| Formula | Symmetry | Case | Method | Remark | Result | measured |
|---|---|---|---|---|---|---|
| face-centered cubic ruthenium | - | - | PBEsol | - | VRH Poisson's ratio 0.251; speed of sound (longitudinal, polycrystalline) 7.015 km s⁻¹; shear sound speed (polycrystalline) 4.044 km s⁻¹; elastic-constant Debye temperature T_D 563.1 K | Ru (A3, P63/mmc): Debye temperature 580 K; Ru (P63/mmc): longitudinal speed of sound 6530 m/s; Ru (hcp, P63/mmc): Poisson's ratio 0.25, transverse speed of sound 3740 m/s, or 3.74 km/s |
| (10-10) NiAs-type chromium antimonide surface | P63/mmc, #194 | 3.5 Å film | LDA | doubtful: it includes the strain energy of another functional's geometry | surface formation energy 1.3 J m⁻² | - |
| (110) ZrPtSi surface | F-43m, #216 | 10.8 Å film | PBE | - | surface formation energy 2.0 J m⁻² | - |
| Ge2Si | P3m1, #156 | neutral Si(Ge) (site 8 of 8), 36-atom cell, Si-rich | PBE | - | energy of formation 0.0 eV | - |
| (11-20) Rb2PdC2 surface | P-3m1, #164 | 5.3 Å film | HSE06@PBE | - | theoretical bandgap energy 1.6 eV | Rb2PdC2 (P-3m1): optical gap 2.77 eV (at the absorption edge's inflection point, at an unstated temperature, by diffuse reflectance, on a powder) |
| In (indium) | P63/mmc, #194 | - | PBEsol+D3(BJ) | - | atomic volume 24 Å3/atom | In (I4/mmm): volume 26.02 Å³/atom (diffraction) |
| Ba3AlNbO7 | I4mm | neutral Ba interstitial, 24-atom cell | PBEsol | - | greatest distance moved by any host atom 0.556 Å | - |
| BiSb3Te6 | - | Cl(Te) (site 2 of 6) in a sheet, 1 in 12 | PBE | - | unit-cell edge length a 4.404 Å; unit cell dimension b 7.528 Å; z_max − z_min of the atomic positions 7.415 Å; mean dopant–neighbour distance over the 3 closest atoms 2.944 Å; relative change in area per atom 1.632 % | - |
| zinc-blende SiGe | F-43m | (110) surface, 13.9 Å film, hydrogen-capped | LDA | - | excess energy per unit surface area vs. the bulk and free H2 molecules 0.193 J m⁻² | - |
| Ca2CuO3 (dicalcium cuprate) | Immm, #71 | (001) surface, 12.0 Å film | LDA+U | - | E_vac − E_F 3.3 eV | - |
| Cr3Si | Pm-3n | - | PBE | - | D(E) averaged from about 0.4 eV below to about 0.4 eV above E_F 0.710 states/eV per atom | - |
| InGaAl2O6 | R3 | - | GW (G0W0@PBE) | - | theoretical bandgap energy 5.0 eV | - |
| Bi3SbAsO4Cl | P1, #1 | - | PBE | - | atomic volume 20 Å3/atom | - |
| orthorhombic platinum silicide | Pnma, #62 | - | r2SCAN | - | D(E) averaged from about 0.4 eV below to about 0.4 eV above E_F 0.219 states/eV per atom | - |
| (11-20) Ga3AlN4 surface | P3m1, #156 | 6.4 Å film | WC | - | E_vac − E_CBM 4.0 eV | - |
| BiSbTe3 | C2/m, #12 | neutral Bi(Sb), 30-atom cell | B3LYP | - | theoretical widest gap in the density of states around E_F 0.854 eV; theoretical energy gap between occupied and unoccupied states 0.854 eV | - |
| GaS (gallium(II) sulfide) | R-3m, #166 | - | PET-OMAD-S+D3(BJ) (machine-learned potential) | - | formation energy -0.7 eV atom⁻¹ | GaS (P63/mmc): formation enthalpy -196 kJ/mol, or -1.02 eV/atom |
| Ca2TiSnO6 | R3 | - | LDA | doubtful: it includes the strain energy of another functional's geometry | formation energy -3.0 eV atom⁻¹ | - |
| BaSrSnTiO6 | F-43m, #216 | - | PBE | - | formation energy -2.6 eV atom⁻¹ | - |
| ZrMo2O8 (zirconium molybdate) | - | Nb(Mo) in a sheet, 25% Nb | PBE | - | M_tot per cell 1 μ_B | - |
| CdInAlO4 | R3m | (11-20) surface, 8.4 Å film | HSE06 | - | E_vac − E_CBM 4.3 eV | - |
| Mg3Zn2O5 | I4/mmm, #139 | - | LDA | - | theoretical widest gap in the density of states around E_F 2.199 eV; theoretical energy gap between occupied and unoccupied states 2.199 eV | - |
| LiAgNb2N3F3 | C2, #5 | - | r2SCAN | doubtful: the cell and its end members may not have kept one structure | energy of mixing ΔE_mix (reference states: Li2Nb2N3F3 and Ag2Nb2N3F3, both in space group C2) -6.060 meV/atom | - |
| (110) RuGe surface | Pm-3m, #221 | 17.2 Å film | PBE | - | surface formation energy 1.3 J m⁻² | - |
| V3CrO8 | Cmmm, #65 | - | r2SCAN | - | D(E) averaged from about 0.4 eV below to about 0.4 eV above E_F 0.341 states/eV per atom; spin polarisation in the vicinity of the Fermi level 98.15 %; largest atomic spin magnetic moment 2.161 μ_B | - |
| SnGeS2 | Pmc21, #26 | 2D form, 1 layer | rev-vdW-DF2 | doubtful: it includes the strain energy of another functional's geometry | formation energy -0.3 eV atom⁻¹ | - |
| MgBrI | P3m1 | - | PBE+D3(BJ) | - | atomic volume 30 Å3/atom | - |
| rock-salt barium sulfide | Fm-3m, #225 | P(S), 1 in 16 | PBEsol | - | theoretical widest gap in the density of states around E_F 1.306 eV; theoretical energy gap between occupied and unoccupied states 0.000 eV | undoped BaS (NaCl type, Fm-3m): band gap 3.81 eV (single crystal, 2 K, indirect, X conduction band to Γ valence band) |
| In3Al2As4Sb | R3m | - | PET-OMat-S (machine-learned potential) | - | incompressibility 50 GPa | - |
| (010) TiMo4 surface | Fmmm, #69 | 6.8 Å film | PBE | - | mean NN distance 2.689 Å; film thickness (nucleus to nucleus) 4.622 Å; shortest interatomic distance 2.670 Å | - |
| AlGaAs2 | Cm, #8 | - | rVV10 | - | theoretical minimum direct band gap 1.056 eV | - |
| MoSeTe | R3m | sheet, 3 layers | PBE+D3(BJ) | - | mean NN distance 2.595 Å; z_max − z_min of the atomic positions 16.73 Å; average spacing between neighboring layers 6.618 Å | - |